First-principles data

Task: estimate the PBE+D3(BJ) result for InGaS2 [R3m].
Answer: volume 24 Å³/atom

In the lab, Ta2C (P-3m1) shows a volume of 13.77 Å³/atom (293 K, diffraction).
Q: What does r2SCAN give for Ta$_2$C [No. 227]?
A: The volume is 14 Å³/atom.

Q: What does MACE-MPA-0 (machine-learned potential) give for Ta4SiC3 [Pm-3m]?
A: The volume is 12 Å³/atom.

Q: What does PET-MAD-S 1.6 (machine-learned potential) give for InGaPAs [No. 8]?
A: The volume is 24 Å³/atom.

Measurements on Ta2B (I4/mcm) find a volume of 13.56 Å³/atom (diffraction).
Task: estimate the PBEsol result for Ta2B [Pbcn].
Answer: volume 15 Å³/atom

In experiments on Ag (P63/mmc), the volume is 18.04 Å³/atom (diffraction).
Q: What does CHGNet 0.3.0 (machine-learned potential) give for 4H-Ag [No. 194]?
A: The volume is 18 Å³/atom.

Task: estimate the MACE-MPA-0 (machine-learned potential) result for Lu$_2$GeSiO$_7$ [No. 8].
Answer: volume 13 Å³/atom

Q: What does PET-OMat-S (machine-learned potential) give for Al$_3$InP$_4$ [No. 215]?
A: The volume is 22 Å³/atom.

Task: estimate the PBE result for Pb$_8$C$_6$SnGe [No. 216].
Answer: volume 23 Å³/atom

When RuAs2 (Pnnm) is measured, the volume is 16.61 Å³/atom (diffraction).
Q: What does r2SCAN give for marcasite-type RuAs$_2$ [No. 58]?
A: The volume is 17 Å³/atom.

Q: What does WC give for ScBiAlGaO$_6$ [No. 146]?
A: The volume is 11 Å³/atom.

Q: What does PBEsol give for TaNbBi$_2$ [No. 7]?
A: The volume is 23 Å³/atom.

Q: What does PBEsol give for BaCaH4Ge2O8 [I-4]?
A: The volume is 11 Å³/atom.

Task: estimate the rev-vdW-DF2 result for Hf$_2$Ta$_3$ [No. 12].
Answer: volume 20 Å³/atom

Task: estimate the PBEsol result for Al$_2$In$_2$P$_3$As [No. 38].
Answer: volume 23 Å³/atom

Task: estimate the GFN1-xTB (tight binding) result for Ge6SiC3 [Cm].
Answer: volume 17 Å³/atom